DFT results

- InGaN2 (P-4m2), under biaxial strain of -3% in the (001) plane: GW (G0W0 from PBE) theoretical Eg 0.7 eV [experimental value: In0.5Ga0.5N (alloy, wurtzite, P63mc): band gap = 1.75 eV (film, 295 K, optical absorption)]
- WSeTe, sheet, uniaxially strained in-plane by -1%, normal to a shortest lattice vector: GLLB-SC (remark: doubtful) average electron effective mass 0.51 m₀
- K2Fe3TiF12 (C2/m): PBE+U a 12.74 Å, lattice constant b 7.374 Å, c lattice constant 7.692 Å, β (conventional cell) 123.5 deg
- BaTiAg2Sb4 (P4mm): LDA mass per unit volume 7.627 g/cm3, average nearest-neighbor distance ⟨dNN⟩ 2.915 Å, a 4.257 Å, c lattice constant 10.67 Å, average distance from the Ti site to its 12 nearest neighbors 3.113 Å
- LaScNb2O8 (I-4), under uniaxial strain of +3% in the [001] direction: MACE-MPA-0 (machine-learned potential) atomic volume 13 Å³/atom
- Cr6RuIrN2 (P4/mmm), ε_biax = +3% in the (001) plane, all other strains zero: MACE-MPA-0 (machine-learned potential) total energy per atom referenced to zero strain 28.11 meV/atom, avg. in-plane stress (+ = tension) 11.85 GPa
- B2 PdAl: revPBE density of states N(E) averaged over approximately EF ± 0.2 eV 0.323 states/eV per atom, average electron speed at the Fermi level 9.852 10⁵ m/s
- EuAl2Si2 (P-3m1), under uniaxial strain of +1.5% in the [0001] direction: r2SCAN magnetic moment 1.4 μB per atom [experimental value: unstrained EuAl2Si2 (P-3m1): saturation moment per atom = 1.4 μB (single crystal, in a saturating field, 2 K, SQUID magnetisation)]
- Mg5S4Se (R3m): PBEsol ΔHf -1.4 eV atom⁻¹
- Co2Ag (P4/mmm): MACE-MPA-0 (machine-learned potential) elastic stiffness constant C11 162.7 GPa, elastic stiffness constant C12 -5.93 GPa, elastic stiffness constant C13 95.98 GPa, elastic stiffness constant C33 219.7 GPa, elastic stiffness constant C44 60.87 GPa
- Mn3CoNi8 (P4/mmm), +3.38% shear deformation between [001] and [100]: MEAM (force field) total energy per atom referenced to zero strain 3.716 meV/atom, σ_shear 3.128 GPa
- Ga2AlP3 (I-4m2), -0.8% biaxial strain in the (001) plane: r2SCAN atomic volume 20 Å³/atom